We ran HSE06 on RuV5Ge2 (P-4m2) (uniaxial strain ε = -2.4% along [100]) and found that its mean atomic volume is 12.8 Å3/atom. We ran r2SCAN on AlHg2CsTe4 (I222) and found that its mean atomic volume is 40.2 Å3/atom. We ran WC on PtCd2O4 (Cmmm) and found that its mean atomic volume is 14.0 Å3/atom. We ran N12 on HgSe (R3m) and found that its mean atomic volume is 29.6 Å3/atom. As measured, HgSe (F-43m) has a volume of 28.15 Å³/atom (diffraction). We ran PBEsol on CdPbAs2 (Amm2) and found that its mean atomic volume is 29.6 Å3/atom. We ran SCAN+rVV10 on SrPdPt2O6 (Cmmm) and found that its mean atomic volume is 12.2 Å3/atom. When ZnPt3Sc4 (P4/mmm) (-0.8% isotropic strain within the (001) plane) is calculated with PBEsol, the mean atomic volume is 17.3 Å3/atom. When IrNiCu2 (C2/m) is calculated with r2SCAN, the mean atomic volume is 12.0 Å3/atom. When Cr4Al11 (P-1) is calculated with SOGGA (remark: doubtful: the cell's symmetry or starting geometry may have kept it from a lower structure), the mean atomic volume is 14.3 Å3/atom. We ran MACE-MPA-0+D3(BJ) (machine-learned potential) on Ni2TiHfSi2 (R3m) (-1.5% isotropic strain within the (0001) plane) and found that its mean atomic volume is 14.5 Å3/atom. We ran PBEsol on Ga4V2Sc (I4/mmm) (pressure: 8 GPa) and found that its mean atomic volume is 14.3 Å3/atom. When NiO (I4/mmm) is calculated with PBEsol (remark: not the ground state; doubtful), the mean atomic volume is 8.7 Å3/atom. In experiments on NiO (Fm-3m), the volume is 9.11 Å³/atom (diffraction). We ran rev-vdW-DF2 on Te2Se (R3m) and found that its mean atomic volume is 30.6 Å3/atom. When BiBr3 (R-3) is calculated with rVV10, the mean atomic volume is 35.3 Å3/atom. Experiment gives BiBr3 (C2/m) a volume of 36.37 Å³/atom (diffraction). We ran r²SCAN+D3(BJ) on C13H10N4O5 (C2) (pressure: 1 GPa) and found that its mean atomic volume is 9.0 Å3/atom. Experiment gives C13H10N4O5 (C2) at ambient pressure a volume of 9.89 Å³/atom (120 K, diffraction). When Ti4K2O9 (C2/m) (uniaxial strain ε = -2.4% along [010]) is calculated with HSE06, the mean atomic volume is 13.3 Å3/atom.